YScAu2Si2 (space group P3m1), at 12 GPa; mBEEF; DOS near E$_F$ (about ±0.2 eV) 0.425 states/eV per atom
Mn2V3GaS8 (space group R-3m); MACE-MPA-0 (machine-learned potential) (remark: not the ground state); elastic modulus C$_{44}$ 23.82 GPa; Poisson's ratio (Voigt–Reuss–Hill average) 0.326; aggregate compressional wave velocity V$_P$ 5.387 km/s; polycrystalline transverse sound velocity 2.735 km/s; Debye characteristic temperature from elastic data 343.7 K
α-H2O4U; r2SCAN (remark: without LO-TO splitting); top zone-centre optical mode 3524 1/cm
Nb7Ir (space group R-3m); HSE06 (remark: doubtful: it includes the strain energy of another functional's geometry); heat of formation -0.25 eV/atom
AgCuHgSnTe4 (space group I-4); HSE06; calculated energy band gap 0.26 eV
CdZn3S2Se2 (space group Pmm2); PBEsol; electron effective mass m* 0.11 m0
C$_{10}$H$_7$F$_2$N$_3$O (space group #2), at 1.5 GPa; rVV10 (remark: doubtful); reciprocal of the direction-averaged inverse hole effective mass 1.926 m0
TiCo (space group Pm-3m), +2% biaxial strain in the (110) plane; PBEsol; mass per unit volume 6.851 g/cm3; average distance from each atom to its closest neighbor 2.528 Å; shortest Co–X distance (X in the first shell) 2.528 Å; maximum first-shell Co–neighbour separation r$_{max}$ 2.597 Å; out-of-plane strain normal to (110) -2.092 %
In5GaSe6 (space group Cm), +2% biaxial strain in the (001) plane; HSE06+D3; calculated energy band gap 0.85 eV
niobium phosphide Nb$_2$P$_3$ (space group #63); PBEsol; heat of formation -0.63 eV/atom
V-Al-Fe compound V$_2$Al$_5$Fe (space group #115); MACE-MPA-0 (machine-learned potential) (remark: not the ground state; without LO-TO splitting); top zone-centre optical mode 351 1/cm
U-Rh-Sn compound U$_2$Rh$_2$Sn (space group #127), +1.5% biaxial strain in the (001) plane; PBEsol; DOS spin polarization near E$_F$ 61.41 %; maximum local spin moment 1.082 Bohr magnetons; total energy per atom referenced to zero strain 3.899 meV per atom; average of the two in-plane principal stresses (tension taken as positive) 2.113 GPa [experiment: unstrained U2Rh2Sn (P4/mbm): ordered moment = 0.5 μB (single crystal, for U, single-crystal neutron diffraction)]
Sr4AuCu3 (space group Pmm2); BEEF-vdW; volume per atom 29.8 Å³/atom
barium strontium rhodium selenide Ba$_2$SrRhSe$_6$ (space group #225); TM (remark: doubtful: it includes the strain energy of another functional's geometry); heat of formation -1.09 eV/atom
Cd$_3$MgS$_2$Se$_2$ (space group #65), +1% uniaxial strain along [010]; HSE06; calculated minimum vertical band gap 0.522 eV
ZrNbF6 (space group Fm-3m), on the lattice of TiNbF6; r2SCAN+SOC (remark: doubtful: a missing or small moment may come from starting with too little spin, or none); DOS near E$_F$ (about ±0.2 eV) 0.918 states/eV per atom
Co-Ni compound Co$_3$Ni (space group #187); WC; volume per atom 10.5 Å³/atom
RbAlSe$_2$O$_8$ (space group #164), at 16 GPa; mBJ (remark: doubtful); reciprocal of the direction-averaged inverse hole effective mass 2.622 m0
yttrium iridium sulfide Y$_4$IrS$_3$ (space group #65); r2SCAN; a 8.040 Å; b-axis lattice constant 11.30 Å; c-axis lattice parameter 3.923 Å; mass per unit volume 5.999 g/cm3; average distance from each atom to its closest neighbor 2.779 Å
U-Cu-Ga compound UCuGa (space group #194); HSE06; calculated energy band gap 0.00 eV
Y2OsNiGe4 (space group Amm2); HSE06; DOS near E$_F$ (about ±0.2 eV) 0.389 states/eV per atom; arithmetic mean of the Voigt and Reuss shear moduli 20.25 GPa; VRH Young's modulus 57.22 GPa; Poisson's ratio (Voigt–Reuss–Hill average) 0.413; aggregate compressional wave velocity V$_P$ 4.111 km/s; polycrystalline transverse sound velocity 1.585 km/s
Ir2NiCuAl6 (space group Amm2), at 10 GPa; BEEF-vdW; optical reflectivity at a wavelength of 589 nm 44.39 %; index of refraction n for 589 nm light 3.066; extinction coefficient k at 589 nm 2.349; index of refraction n for 193 nm light 1.912; extinction coefficient k at 193 nm 2.416
SrMg4O5 (space group C2/m), +4.5% biaxial strain in the (001) plane, other dimensions held; r2SCAN; calculated energy band gap 3.63 eV
calcium iridium oxide Ca$_3$IrO$_6$ (space group #225); PBEsol (remark: doubtful); optical reflectivity at a wavelength of 589 nm 30.52 %; index of refraction n for 589 nm light 2.271; extinction coefficient k at 589 nm 1.541; index of refraction n for 193 nm light 2.563; extinction coefficient k at 193 nm 1.889